First-principles data

alpha-copper indium diselenide; GGA-PBE; density 5.481 g/cc; ⟨dNN⟩ 2.500 angstrom; a-axis lattice constant 5.872 angstrom; lattice parameter c 11.82 angstrom; ⟨d⟩ from the In site to its 4 NNs 2.658 angstrom [expt.: density = 5.77 g/cm³ (chalcopyrite), a = 5.77 Å (chalcopyrite, X-ray diffraction)]
magnesium thiogallate (space group #66); PET-OMat-S (machine-learned potential) (remark: without LO-TO splitting); ω_max(Γ) 401 cm-1
IrPdGeSi (space group #6); PET-OMat-S (machine-learned potential); bulk modulus B 159 GPa
HfTa2C3 (space group P21/m); GGA-PBE; electronic density of states near the Fermi level (within about 0.4 eV) 0.276 states/eV per atom
MgCdZn2O4 (space group #156), +2% biaxial strain in the (11-20) plane; GGA-PBEsol; a-axis lattice constant 3.346 angstrom; lattice parameter c 11.05 angstrom; density 5.250 g/cc; ⟨dNN⟩ 2.004 angstrom; shortest Mg–neighbor distance in the first coordination shell 1.975 angstrom; distance from magnesium to the furthest atom in its first coordination sphere 2.012 angstrom
Cr3Mn7Al16 (space group #160); GGA-PBE; a-axis lattice constant 12.67 angstrom; lattice parameter c 7.770 angstrom
MgCdPb2O4 (space group P4mm), at 6 GPa; rev-vdW-DF2; a-axis lattice constant 4.077 angstrom; lattice parameter c 7.296 angstrom; density 8.423 g/cc; ⟨dNN⟩ 2.178 angstrom; shortest Cd–neighbor distance in the first coordination shell 2.167 angstrom; distance from cadmium to the furthest atom in its first coordination sphere 2.167 angstrom
ordered In0.5Ga0.5P (space group #156), +3% uniaxial strain along [11-20]; GFN1-xTB (tight binding); volume 24.5 Å³/atom
orthorhombic tin monoselenide (space group #62), -2.4% biaxial strain in the (100) plane, other dimensions held; DFT-LDA (remark: without LO-TO splitting); ω_max(Γ) 179 cm-1
Zn2HfSiO6 (space group #146); MS2 (remark: doubtful: it includes the strain energy of another functional's geometry); E_form -2.44 eV/atom
2H-WSe2 (space group P63/mmc), at 3 GPa; PET-OMAD-S+D3(BJ) (machine-learned potential) (remark: without LO-TO splitting); ω_max(Γ) 320 cm-1 [expt.: WSe2 (P63/mmc) at ambient pressure: highest zone-centre phonon = 310 cm⁻¹ (resonant Raman scattering)]
TiBiO3 (space group #221); GGA-PBEsol; magnetic moment per atom 0.00 μ_B/atom
lead(II) bromide, nanosheet; DFT-LDA; me* 0.29 m_0
bismuth monotelluride (space group #225); GGA-PBE; volume 34.4 Å³/atom [expt.: volume = 33.85 Å³/atom (diffraction)]
V3PdCd8 (space group #123); MACE-MPA-0 (machine-learned potential) (remark: not the ground state); E_form 0.19 eV/atom
PtSTe (space group R3m); PBE+D3(BJ); electronic density of states near the Fermi level (within about 0.2 eV) 0.598 states/eV per atom; average Fermi velocity 3.326 10⁵ m/s
YLuO3 (space group #156), on the lattice of LaLuO3; DFT-LDA; theoretical bandgap 3.45 eV
BaSrZr2O6 (space group #38), -1% biaxial strain in the (001) plane; GGA-PBEsol; theoretical direct gap Eg,dir 3.423 eV
ordered Ba0.5Ca0.5F2 (space group #166), +1.5% biaxial strain in the (11-20) plane; GGA-PBE; me* 0.51 m_0
cubic perovskite AlBiO3 (space group #221); AM05; volume 10.5 Å³/atom
barium aluminum tantalate (space group #123); GGA-PBE; G_Hill 104.3 GPa; VRH-averaged elastic modulus E 255.6 GPa; c11 307.2 GPa; c12 99.99 GPa; c13 99.31 GPa
Y3ScO6 (space group R-3); MACE-MPA-0 (machine-learned potential); total-energy difference E − E_P3m1 -107.1 meV per atom
MoTaS3Se (space group #187), on the lattice of MoReS3Se; PBE+D3(BJ) (remark: doubtful); spin polarization P close to the Fermi level -2.20 %
Ta3NbCo8 (space group R3m), spins alternating (11-20) planes; GGA-PBE; magnetic moment per atom 0.00 μ_B/atom
zinc-blende cadmium sulphide; GGA-PBE; density 4.597 g/cc; ⟨dNN⟩ 2.569 angstrom; a-axis lattice constant 5.932 angstrom; ⟨d⟩ from the S site to its 4 NNs 2.569 angstrom [expt.: density = 4.82 g/cm³ (cubic), a = 5.825 Å (zincblende, 298 K)]
zinc-blende ZnS (space group F-43m), +2.4% biaxial strain in the (001) plane; DFT-LDA; me* 0.16 m_0 [expt.: unstrained ZnS (zincblende, F-43m): electron mass = 0.34 m_e (average mass at zone centre)]
lithium niobate (space group #12); GGA-PBEsol (remark: doubtful); me* 1.38 m_0
ordered Zr0.5Ti0.5O2 (space group #4); DFT-LDA; a-axis lattice constant 4.906 angstrom; cell length b 5.030 angstrom; lattice parameter c 5.064 angstrom; density 5.466 g/cc; ⟨dNN⟩ 1.977 angstrom; β (conventional cell) 99.12 ° [expt.: Zr0.5Ti0.5O2 (orthorhombic, Pbcn): density = 5.15 g/cm³ (theoretical density from unit cell)]
Li2FeNi3O8 (space group #166); DFT-LDA; a-axis lattice constant 5.605 angstrom; lattice parameter c 13.63 angstrom; density 5.020 g/cc; ⟨dNN⟩ 1.873 angstrom
Pb2MgSe2Te (space group Immm); GGA-PBE; volume 28.7 Å³/atom
WAsBr, nanosheet, +0.5% biaxial strain in its plane; SCAN (remark: doubtful); ionization potential 6.10 eV
Li2NbBiO6 (space group #146), -0.8% uniaxial strain along [1-100]; GGA-PBEsol; volume 11.8 Å³/atom